Calculated properties

| Formula | Symmetry | System | experiment | Functional | Remark | Result |
|---|---|---|---|---|---|---|
| Mg1 P2 Si1 | Pna2₁ | (010) surface, 8.1 Å film | - | DFT-LDA | - | ionization energy 5.59 eV |
| O9 Pb3 Ti2 Zr1 | P4mm | O-site F (site 6 of 6), 1 in 18 | - | r2SCAN meta-GGA | - | substitution energy -0.29 eV |
| ordered W₀.₅Mo₀.₅S₀.₅Te₁.₅ | Pmc2₁ | - | - | DFT (PBEsol) | doubtful: it includes the strain energy of another functional's geometry | energy of formation -0.37 eV/atom |
| ordered Cd₀.₂Zn₀.₈O | Cm | neutral O monovacancy (site 2 of 5), 30-atom cell | - | DFT (PBE) | - | mean outward shift of the defect site's first shell of neighbours -0.146 Å; largest shift of a host atom 0.424 Å |
| B33 ZrNi | Cmcm | - | volume = 16.65 Å³/atom (diffraction) | DFT (PBE) | - | volume 16.8 Å³/atom |
| SnSiO4 | C2221 | (110) surface, 10.2 Å film | - | RPBE | - | electron affinity 5.50 eV |
| Co1 Mn2 Ni1 | P4/mmm | (110) surface, 4.0 Å film | - | MEAM (force field) | - | surface energy 1.29 J/m2 |
| Pd1 Si2 Ti1 | Pmc2₁ | - | - | DFT (PBEsol) | - | energy of formation -0.56 eV/atom |
| Br3 Sb1 | C2/m | 2D sheet, 2 layers | - | HSE06 hybrid DFT | - | ionization energy 7.17 eV |
| FeB-type TiSi | - | Ti-site Hf, 1 in 16 | - | PET-OMat-S (machine-learned potential) | - | substitution energy 0.06 eV |
| Ti3MoN2 | Imm2 | (100) surface, 6.2 Å film | - | DFT-LDA | - | work function 3.96 eV |
| Si2GeN4 | P21/m | - | - | MACE-MPA-0+D3(BJ) (machine-learned potential) | - | volume 11.1 Å³/atom |
| Ta2NbRu9 | Cmmm | - | - | r2SCAN meta-GGA | - | density of states within about 0.4 eV of the Fermi level 1.057 states/eV per atom |
| PtSn4-type IrSn₄ | - | - | IrSn4 (I41/acd): volume = 22.66 Å³/atom (diffraction) | DFT (PBEsol) | - | volume 22.8 Å³/atom |
| ordered CdAl₁.₅Ga₀.₅Se₄ | C2 | - | - | PET-OMat-S+D3(BJ) (machine-learned potential) | - | volume 25.4 Å³/atom |
| thortveitite (Sc₂Si₂O₇) | - | (110) surface, 15.4 Å film | - | DFT (PBE) | - | electron affinity 3.18 eV |